DFT-r2SCAN run on Sn4Si3C in P3m1, no. 156 finished: volume = 24.7 Å³ per atom
DFT-PBE run on Ru4SiPd in P-6m2 finished: volume = 14.0 Å³ per atom
DFT-PBE run on TaSi2CGe2 in Cm finished: volume = 17.5 Å³ per atom
PET-OMAD-S (machine-learned potential) run on AlB2-type MgB2 finished: volume = 9.5 Å³ per atom; vs lab value: volume = 9.68 Å³/atom (diffraction)
DFT-PBE run on SrSnZrTiO6 in F-43m, no. 216 finished: volume = 13.3 Å³ per atom
rev-vdW-DF2 run on PbSnCO in R3m, no. 160 finished: volume = 19.2 Å³ per atom
PET-MAD-S 1.6 (machine-learned potential) run on SnGe6C in P3m1, no. 156, +1% uniaxial strain along [0001] finished: volume = 21.2 Å³ per atom
SevenNet-0 (machine-learned potential) run on MnCoNi2 in Pmmm, no. 47, -0.8% biaxial strain in the (001) plane (remark: not the ground state) finished: volume = 11.0 Å³ per atom
DFT (LDA) run on CoNiSi4 in P4/mmm, no. 123, +1% biaxial strain in the (001) plane finished: volume = 12.6 Å³ per atom
PET-OMAD-S (machine-learned potential) run on ordered W0.5Mo0.5S3 in Pmma, no. 51 (remark: doubtful: it relaxed to a cell whose proportions differ from the given one's by over 8%) finished: volume = 28.4 Å³ per atom
PET-OMat-S (machine-learned potential) run on C15 LuRh2 in Fd-3m finished: volume = 17.3 Å³ per atom; vs lab value: volume = 16.99 Å³/atom (diffraction)
DFT-r2SCAN run on Hf3NbFe8 in P3m1, spins ferromagnetic finished: volume = 14.3 Å³ per atom
DFT-PBEsol run on Zn6S3SeTe2 in P3m1, no. 156, +1.6% biaxial strain in the (0001) plane finished: volume = 23.1 Å³ per atom
DFT-PBEsol run on ordered Ba0.5Sr0.5TiO3 in Amm2, no. 38, -1% biaxial strain in the (010) plane finished: volume = 12.1 Å³ per atom
rev-vdW-DF2 run on Sb2CoAlO6 in Pmm2 finished: volume = 12.3 Å³ per atom
optB88-vdW run on HfSSe in P-3m1, no. 164 finished: volume = 24.2 Å³ per atom